DFT results

Ca2YLu3O8 [Cm] | GGA-PBEsol | volume 13.4 Å³/atom
Cs3RbNi2Bi4 [Amm2] | GGA-PBEsol | volume 36.9 Å³/atom
Pd5SnTe2 [I4/mmm] | rVV10 | volume 20.8 Å³/atom
Zn3Al5 [R-3m] | MACE-MPA-0 (machine-learned potential) | volume 16.1 Å³/atom
TiCu3 [Pm-3m] | MACE-MPA-0 (machine-learned potential) | volume 13.3 Å³/atom
Sc6FeCoAg4 [Amm2] | r²SCAN | volume 18.2 Å³/atom
CuAu3Ag2Zn8 [Pm] | r²SCAN | volume 16.1 Å³/atom
MnPdNi6 [P-6m2] | PET-OMat-S (machine-learned potential) | volume 11.7 Å³/atom
MgLaPt4Al2 [R-3m] | r²SCAN | volume 17.9 Å³/atom
Fe5Al3 [Cmmm] | LDA | volume 10.8 Å³/atom
HgPb4Se4Te [I4mm] | GGA-PBEsol | volume 28.4 Å³/atom
Nb4VW3 [Cmmm] | HISS | volume 16.3 Å³/atom
CdHg4Se2S3 [C2] | GGA-PBEsol | volume 26.7 Å³/atom
AgIn2SbTe2 [Cmc2_1] | HSE06 | volume 34.9 Å³/atom
rock-salt SrS [Fm-3m] | vdW-DF | volume 29.0 Å³/atom; vs experimental value: volume = 27.14 Å³/atom (diffraction)
Zr2AlC [Cmcm] | r²SCAN | volume 17.4 Å³/atom
Fe2P [Pnma] | GGA-PBEsol | volume 10.4 Å³/atom; vs experimental value: Fe2P (P-62m): volume = 11.42 Å³/atom (85 K, diffraction)
Ir4Al3Sn3 [P2/m] | r²SCAN+rVV10 | volume 17.4 Å³/atom
HgMg2Zn2SeTe4 [Cm] | GGA-PBEsol | volume 30.1 Å³/atom
RuCoCu2 [P4/mmm] | r²SCAN (remark: doubtful) | volume 12.1 Å³/atom
CaMgPH [P4/nmm] | GGA-PBEsol | volume 16.9 Å³/atom
TiCl2I [Cmcm] | rev-vdW-DF2 | volume 28.1 Å³/atom
NaSnF2Br [P21/m] | PET-MAD-S 1.6 (machine-learned potential) | volume 20.7 Å³/atom
NbTe2 [Cm] | rVV10 | volume 28.1 Å³/atom; vs experimental value: NbTe2 (C2/m): volume = 26.20 Å³/atom (diffraction)